Calculated properties

We ran r²SCAN+rVV10 on Na2AgAsS4 (I-4) and found that its E_above_hull is 30 meV/atom, its energy of cohesion is 3.24 eV/atom and its density is 3.28 g cm⁻³.
We ran r²SCAN on BaSr12Ca3 (P4/mmm) and found that its minimum Sr–Ca interatomic distance is 4.21 Å, its nearest-neighbour Sr–Sr distance is 4.21 Å and its minimum Ba–Sr interatomic distance is 4.25 Å.
We ran r²SCAN on Zr6MnTe2 (P-62m) and found that its Zr 4d partial density of states at the Fermi level per eV per Zr atom is 0.70, its Mn 3d partial density of states at the Fermi level per eV per Mn atom is 0.56, its Te 5s partial density of states at the Fermi level per eV per Te atom is 0.007 and its Te 5p partial density of states at the Fermi level per eV per Te atom is 0.048.
We ran r²SCAN+rVV10 on C12H12BN8Tl (P-1) and found that its incompressibility is 14 GPa.
We ran r²SCAN on V5MnRu6 (Cmmm) and found that its volume per atom is 13.4 A^3/atom.
We ran HSE06 on CsBa2Nb3O10 (P4/mmm) and found that its calculated lowest direct bandgap is 3.20 eV and its calculated band-gap energy (incl. SOC) is 2.77 eV. When CsBa2Nb3O10 (P4/mmm) is measured, the band gap is 3.25 eV (powder, diffuse reflectance).
We ran HSE06 on Nb2Se3S (P3m1) and found that its maximum absolute site-projected moment within Nb spheres is 0.59 μB.
When LiPbF3 (R3c) is calculated with r²SCAN, the m_h (∥ ab) is 2.1 mₑ and the c-axis hole effective mass is 1.8 mₑ.
When Cs3CeY2Se6 (C2/m) is calculated with r²SCAN+rVV10, the average Bader volume per Cs atom is 37.4 Å^3, the average Bader volume per Ce atom is 21.4 Å^3, the average Bader volume per Y atom is 15.6 Å^3 and the average Bader volume per Se atom is 38.5 Å^3.
When Na3UF7 (Cm) is calculated with r²SCAN+U, the U 6d PDOS per atom integrated over occupied states is 1.2, the mean energy of the filled uranium 6d states measured from the valence band edge is -5.63 eV, the U 5f PDOS per atom integrated over occupied states is 2.6, the mean energy of the filled uranium 5f states measured from the valence band edge is -1.17 eV, the F 2p PDOS per atom integrated over occupied states is 5.6 and the mean energy of the filled fluorine 2p states measured from the valence band edge is -4.69 eV.
We ran r²SCAN+rVV10 shifted to the HSE06 gap on C7H8AgN3O4 (P-1) and found that its threshold energy for direct absorption of 1 per micrometer is 4.10 eV, its calculated E_onset − E_g is 0.08 eV, its threshold energy for direct absorption of 10 per micrometer is 4.12 eV, its linear absorption coefficient (direct transitions, 589 nm) is 0.00 per μm and its η_max of an ideal 0.5 μm thick solar cell (direct transitions only) is 0.0 %.
When CaZnGe (P63/mmc) is calculated with r²SCAN, the absorption cross section per unit volume of a small sphere in water from 400 to 700 nm is 16 μm²/μm³ and the absorption cross section per unit volume of a small sphere in water from 700 to 1350 nm is 1.9 μm²/μm³.
We ran r²SCAN on Ca2Ni4CuGe3 (P-4m2) and found that its CIELAB lightness L* is 80, its CIELAB a* (+ red, − green) is 2, its CIE b* is 4 and its metric chroma C*_ab is 4.
We ran r²SCAN on KIrPtGe2 (I-4m2) and found that its D(E_F) with spin-orbit interaction is 0.23 per eV per atom.
We ran r²SCAN on ScMg2TiCu4 (P4/mmm) and found that its elastic modulus c11 is 184 GPa, its elastic modulus c12 is 33.5 GPa, its elastic modulus c13 is 75.4 GPa, its elastic modulus c33 is 145 GPa, its elastic modulus c44 is 65.8 GPa and its elastic modulus c66 is 27.4 GPa.
We ran r²SCAN + SOC on Mn2TeSe3 (P-3m1) and found that its MAE per unit volume is 3.52 MJ/m³, its magneto-crystalline anisotropy energy E_MCA is 1.5 meV per magnetic atom, its μ₀H_K is 16 T, its dimensionless magnetic hardness (κ) is 3.92, its theoretical (BH)_max is 57 kJ/m³ and its spin contribution to the magnetization is 0.54 T.